DFT results

compound  symmetry  case  measured  theory  remark  result
FeNi4Cu2  C2/m  -  -  PET-OMat-S (machine-learned potential)  -  bulk modulus 170 GPa
Ti2RhAl5  C2/m  -  -  PET-OMat-S (machine-learned potential)  -  formation energy -0.4 eV/atom
InAl4Sb2As3  I-4m2  -  -  SevenNet-0 (machine-learned potential)  -  formation energy -0.3 eV/atom
Mg3PN3  P6_3/mmc  at 3 gigapascals  -  r2SCAN  -  volume 13 Å³/atom
BaCaSeTe  P2/m  Pm order with 67% unlike pairs  -  PBEsol  -  volume 33 Å³/atom
CdSbS2Cl  C2/m  -  -  SOGGA  -  formation energy -0.6 eV/atom
ZrWSn2S8  C2/m  -  -  r2SCAN  -  mean distance from the W site to its 6 nearest neighbours 2.416 Å
NiAgCu3  Cm  -  -  vdW-DF3-opt1  -  density of states within about 0.2 eV of the Fermi level 0.440 states/eV per atom
brannerite-type ZnV2O6  C2/m  -  smallest direct gap = 2.6 eV (powder, diffuse reflectance)  DSH  -  calculated smallest direct gap 4.435 eV
TaCoNi2Al4  P4/mmm  -  -  PBEsol  -  density of states within about 0.2 eV of the Fermi level 0.433 states/eV per atom; spin polarisation near the Fermi level -0.28 %; largest spin moment on one atom 0.716 μB; magnetocrystalline anisotropy (positive for an easy axis) -0.016 meV/atom; magnetocrystalline anisotropy per volume (positive for an easy axis) -0.202 MJ/m³; orbital moment of the most magnetic element 0.038 μB
V2WMn2  R-3m  -  -  r2SCAN  -  lattice constant a 4.149 Å; lattice constant c 12.65 Å; density 10.45 g/cm³; mean distance to the nearest neighbour 2.522 Å
CSe2  Pa-3  -  -  HSE06+D3  -  volume 35 Å³/atom
PbSi7C2  Imm2  -  -  PET-OMat-S (machine-learned potential)  -  formation energy 0.3 eV/atom
Cr3Al2B2  Cmmm  under biaxial strain of +2% in the (001) plane  -  PET-OMat-S (machine-learned potential)  not the ground state  energy relative to the unstrained cell 9.538 meV/atom; mean in-plane stress, positive in tension 6.894 GPa
BaCaHf2O6  P4/mmm  -  -  r2SCAN  doubtful  hole mass (harmonic mean over directions) 1.265 m_e
Pb3Be2S5  I4/mmm  -  -  MACE-MPA-0 (machine-learned potential)  doubtful: it relaxed to a cell whose proportions differ from the given one's by over 8%  volume 25 Å³/atom